Simulation summary

We ran PBE+D3(BJ) on the (110) face of β-brass (CuZn) (10.3 Å film) (remark: doubtful: it includes the strain energy of another functional's geometry) and found that its surface energy is 1.82 J/m².
We ran rev-vdW-DF2 on CrSBr (Pmmn) and found that its net magnetic moment is 1.00 μB per atom. Measurements on CrSBr (Pmmn) find a saturation moment per atom of 0.9167 μB (orthorhombic layered van der Waals, single crystal, in a saturating field, magnetization).
We ran RPBE on the (100) face of iridium palladium germanide (IrPdGe) (P4/nmm) (9.6 Å film) and found that its density of states within about 0.2 eV of the Fermi level is 0.591 states/eV per atom.
We ran r²SCAN on the (010) face of platinum palladium silicide (PtPdSi2) (Pmc21) (6.0 Å film) (remark: doubtful: it includes the strain energy of another functional's geometry) and found that its surface energy is 2.04 J/m².
We ran PET-OMat-S (machine-learned potential) on the (100) face of indium gallium aluminum arsenide (In2GaAl3As6) (C2/m) (6.8 Å film) and found that its surface energy is 0.44 J/m².
When Al5P4As (R3m) is calculated with revPBE+D3, the calculated smallest direct gap is 2.380 eV.
When a sheet of NbSnS4 (P2/m) (2 layers) is calculated with PBE+D3(BJ), the work function is 5.72 eV.
We ran HSE06@PBE on indium gallium aluminum phosphide (In2GaAlP4) (Cm) and found that its calculated band gap is 1.74 eV. When Al0.25Ga0.25In0.5P (alloy, F-43m) is measured, the band gap is 2.25 eV (disordered alloy, at direct-indirect crossover composition).
When Ag_Si (site 1 of 2) in GeSi3O8 (Immm) (1 in 9) is calculated with PBE+D3 (remark: doubtful), the net spin moment of the cell is 0.333 μB and the largest spin moment on one atom is 0.124 μB.
When intermetallic Nb2Mn (P-3m1) is calculated with PBE, the density of states within about 0.2 eV of the Fermi level is 0.788 states/eV per atom, the mean Fermi velocity is 4.660 10⁵ m/s, the shear modulus (Hill average) is 64.52 GPa, the Young's modulus (Hill average) is 173.9 GPa, the elastic constant C11 is 277.3 GPa and the elastic constant C12 is 153.7 GPa.
We ran MACE-MPA-0 (machine-learned potential) on lead hafnium titanium oxide (Pb2HfTiO6) (I4/m) and found that its highest zone-centre vibration of the computed cell is 763.4 cm⁻¹.
We ran PBEsol+D3(BJ) on Bi_Ge in cadmium copper germanide (CdCuGe) (Ima2) (1 in 8) and found that its density of states within about 0.4 eV of the Fermi level is 0.350 states/eV per atom.
When In2GaAlSbAs3 (Cm) is calculated with PET-OMAD-S (machine-learned potential), the formation energy is -0.22 eV per atom.
We ran r2SCAN+D3(BJ) on the (110) face of cesium potassium fluoride (CsKF2) (P4/mmm) (8.6 Å film) and found that its calculated smallest direct gap is 5.184 eV.
When SiGe5N8 (I-4) is calculated with PET-OMat-S+D3(BJ) (machine-learned potential), the longitudinal speed of sound in a polycrystal is 7.996 km/s, the transverse speed of sound in a polycrystal is 4.471 km/s and the elastic Debye temperature is 664.2 K.
We ran PET-OMAD-S (machine-learned potential) on SnSi2CGe2 (I-4m2) and found that its elastic constant C44 is 42.63 GPa, its Poisson's ratio (Hill average) is 0.345, its Vickers hardness (empirical estimate) is 4.706 GPa, its longitudinal speed of sound in a polycrystal is 5.190 km/s, its transverse speed of sound in a polycrystal is 2.525 km/s and its elastic Debye temperature is 317.6 K.
When the (11-20) face of sodium ytterbium sulfide (NaYbS2) (R-3m) (7.8 Å film) is calculated with PBE, the mean distance to the nearest neighbour is 2.633 Å, the distance between the film's outermost nuclei is 6.042 Å and the shortest distance between two atoms is 2.541 Å.
We ran r²SCAN on Nb_Ta in vanadium tantalum carbide (VTaC2) (R-3m) (1 in 7) (remark: doubtful: it includes the strain energy of another functional's geometry) and found that its substitution energy is 0.33 eV.
We ran PBEsol on the (010) surface of Mg4CdO5 (Immm) (4.4 Å film) and found that its mean distance to the nearest neighbour is 2.126 Å, its distance between the film's outermost nuclei is 2.700 Å and its shortest distance between two atoms is 2.087 Å.
When lanthanum lutetium aluminum oxide (LaLuAl2O6) (Imm2) is calculated with PBE, the mean electron effective mass is 0.88 electron masses.
When a freestanding sheet of indium telluride (In3Te4) (R-3m) (1 layer) is calculated with PBE, the calculated band gap is 0.00 eV.
We ran LAK on the (100) face of MgSiO3 (C2/m) (6.3 Å film) and found that its electron affinity is 2.67 eV.
When Ir_Nb× in intermetallic Ta2NbIr (Fm-3m) (32-atom cell, from the pure elements) is calculated with PET-MAD-S 1.6 (machine-learned potential), the formation energy is -0.45 eV.
When the (010) surface of PdNiSi2 (Pmc21) (11.9 Å film) is calculated with AM05, the calculated band gap is 0.00 eV.
When the (100) face of Nb2CN (Imm2) (9.0 Å film) is calculated with r²SCAN, the density of states within about 0.2 eV of the Fermi level is 0.578 states/eV per atom.
We ran HSE06+D3(BJ) on the (100) face of Cd4ZnS3Se2 (Imm2) (4.1 Å film) and found that its ionization potential is 6.52 eV.
When the (11-20) face of ferroelectric LiNbO3 (R3c) (10.3 Å film) is calculated with PBE, the electron affinity is 3.75 eV. In the lab, LiNbO3 (R3c) shows an electron affinity of 1.5 eV.
When the (11-20) face of indium gallium nitride (InGaN2) (R3m) (5.1 Å film) is calculated with PET-OMat-S+D3(BJ) (machine-learned potential), the surface energy is 1.69 J/m².
When Cl_O (site 3 of 8) in hafnium titanium vanadium oxide (Hf2TiVO8) (Pm) (1 in 16) is calculated with PBE, the calculated widest gap near the Fermi level is 2.581 eV and the calculated gap between filled and empty levels is 0.162 eV.
When Fe6SnGe2Si3 (P3m1) is calculated with WC (remark: doubtful: it includes the strain energy of another functional's geometry), the formation energy is -0.26 eV per atom.
When the (11-20) face of intermetallic AgCu (P3m1) (4.1 Å film) is calculated with EAM (force field), the surface energy is 1.17 J/m².
We ran PBEsol on intermetallic Au2CuSn3 (R-3c) and found that its volume is 21.2 Å³ per atom.